Computed values

Ba2PdO3 [Immm] by PBE (remark: doubtful) -> mean density of states in a window of roughly ±0.2 eV centred on EF 0.157 states/eV per atom
WMoB4 [R3m] by LDA -> mean density of states in a window of roughly ±0.4 eV centred on EF 0.281 states/eV per atom
TaTiSi2 [P-6m2, #187], aluminum-on-silicon substitution (Al_Si), 1 out of 18 by PBEsol -> mean density of states in a window of roughly ±0.4 eV centred on EF 0.497 states/eV per atom
gamma′-Ni3Ti(111), 4.1 Å thin film by PBEsol -> mean density of states in a window of roughly ±0.2 eV centred on EF 1.192 states/eV per atom
Al3GaPAs3 [Pm, #6] by PET-OMAD-S (machine-learned potential) -> atomic volume 22.2 Å³ per atom
Ni2GeSi(010) [P21/m, #11], 6.8 Å thin film by PW91 -> E_vac − EF 4.65 eV
half-Heusler BiCoZr by PBE (remark: doubtful) -> static dielectric constant κ 30.6
InBi2SbS2Te4, isolated sheet by LAK (remark: doubtful) -> conduction band minimum below the vacuum level 4.10 eV
Al4GaSb5(11-20) [R3m, #160], 8.7 Å thin film by r2SCAN -> conduction band minimum below the vacuum level 4.14 eV
Al4B4N4As3P [P-6m2, #187] by LDA -> calculated E_gap 0.00 eV
MoHfCN(11-20) [P3m1, #156], 4.5 Å thin film by MACE-MPA-0 (machine-learned potential) -> surface energy σ 2.18 J/m²
YScInN3 [P2/m] by LDA (remark: doubtful) -> hole effective mass (harmonic mean over directions) 0.406 mₑ
Ga2TeS, isolated sheet by GLLB-SC -> calculated E_gap 1.75 eV
Rh2O3(II)-type In2O3 by PBEsol (remark: doubtful: it includes the strain energy of another functional's geometry) -> ΔEf -1.65 eV per atom [experiment: In2O3 (Ia-3): formation enthalpy -925.8 kJ/mol (298 K, Kubaschewski thermochemical tables)]
Al4Sb2AsBi [I-42m, #121] by PW91 (remark: doubtful: it includes the strain energy of another functional's geometry) -> alloy formation enthalpy from the P-4m2 parent compounds Al4Sb3Bi and Al4As3Bi 10.01 meV per atom
GeSi5N8 [Pm, #6], neutral nitrogen-site vacancy (V_N) (site 2 of 8), relative to the pure elements, supercell of 28 atoms by PET-OMat-S (machine-learned potential) -> formation enthalpy 4.58 eV
CuAl [P-1, #2], germanium-on-aluminum substitution (Ge_Al) (next to 5 Al and 6 Cu), 1 out of 15 by PBEsol -> mean density of states in a window of roughly ±0.4 eV centred on EF 0.228 states/eV per atom
rock-salt SrTe [Fm-3m, #225] by HSE06+D3(BJ) -> calculated E_gap 2.53 eV [experiment: smallest direct gap 3.6 eV (optical spectroscopy)]
AlN [F-43m], neutral Al vacancy, 54-atom cell by PBEsol -> calculated widest gap in the density of states around EF 2.086 eV, calculated energy gap between occupied and unoccupied states 0.035 eV [experiment: undoped AlN (zincblende, F-43m): band gap 5.34 eV]
Ti2CoNi3Si6 [Amm2], neutral Ni-on-Si antisite (next to 2 Co, 2 Ni, 4 Si and 2 Ti), 24-atom cell by PBEsol -> average nearest-neighbor outward relaxation at the defect site -0.024 Å, maximum host-atom displacement 0.193 Å
CdI2, aluminum-on-cadmium substitution (Al_Cd) in a sheet, with 25% aluminum and +2.25% equibiaxial strain in the sheet plane by PBEsol -> E_vac − EF 4.29 eV
PbCaTe2 [R-3m, #166] by PBE -> hole effective mass (harmonic mean over directions) 0.253 mₑ
SrBa2Si6(010) [C2/m, #12], 8.0 Å thin film by r2SCAN+D4+SOC (remark: doubtful: it includes the strain energy of another functional's geometry) -> surface energy σ 0.58 J/m²
LaCu2Ge2 [I4/mmm] by r2SCAN -> mean density of states in a window of roughly ±0.4 eV centred on EF 0.261 states/eV per atom
ReSnS4 [P-6m2, #187], bromine-on-sulfur substitution (Br_S) (next to 3 Re), 1 out of 16 by PBE+D3(BJ) -> mean density of states in a window of roughly ±0.4 eV centred on EF 0.472 states/eV per atom
ε-Ti2N(100) [P42/mnm, #136], 12.4 Å thin film by LDA -> E_vac − EF 2.62 eV
Cd4Te3S [Pm-3m, #221] by PBE (remark: doubtful: it includes the strain energy of another functional's geometry) -> ΔEf -0.27 eV per atom
NbAlO4 [Pbcn, #60] by PBEsol -> bulk modulus B0 242 GPa
Al2SrBaAs2 [Pm, #6], neutral strontium-site vacancy (V_Sr), relative to the pure elements, supercell of 24 atoms by PBE+D3 (remark: doubtful) -> formation enthalpy 2.74 eV
GaAlIn4N6 [Cm, #8] by HSE06@PBE -> calculated E_gap 1.30 eV
CaCuO2 [P4/mmm], Sb substituting for Ca, 1 in 8 by PBE (remark: doubtful: it includes the strain energy of another functional's geometry) -> energy of substitution 4.49 eV
IrZr2(101) [I4/mcm, #140], 10.6 Å thin film by r2SCAN -> mean density of states in a window of roughly ±0.2 eV centred on EF 1.067 states/eV per atom